Simulation summary

Within GGA-PBEsol, GeSi2O6 in #21 (-1.6% equibiaxial strain in (001)) is found to have a lattice constant a of 5.050 Å, a lattice constant b of 8.886 Å, a lattice constant c of 5.768 Å, a density of 2.885 g/cm³, a mean distance to the nearest neighbour of 1.623 Å and a shortest distance from Ge to its first shell of neighbours of 1.727 Å.

Within revPBE, a sheet of VSSe (using the MoSSe cell parameters) (remark: doubtful) is found to have an electron affinity of 5.21 eV.

Within r²SCAN, SrCl2 in Pnnm is found to have a lowest optical phonon at the zone centre (negative if imaginary) of 43.07 cm⁻¹.

Within GGA-PBEsol, K5AuAs2 in P63/mmc is found to have an electron effective mass of 0.23 electron masses.

Within r²SCAN, B2 PtAl is found to have a bulk modulus of 206 GPa.

Within vdW-DF-C09, CdCl2-type NiCl2 (-1% equibiaxial strain in (0001)) is found to have a volume of 18.5 Å³ per atom. Measurements on unstrained NiCl2 (R-3m) find a volume of 20.31 Å³/atom (diffraction).

BaAl2ZrO6 in #155 (at 6 GPa) was studied in DFT-LDA, where its volume equals 10.3 Å³ per atom.

Al4PAs3 in Pmm2 (+1.5% biaxial strain in the (001) plane) was studied in r²SCAN+D3(BJ) (remark: doubtful), where its electron effective mass equals 0.33 electron masses.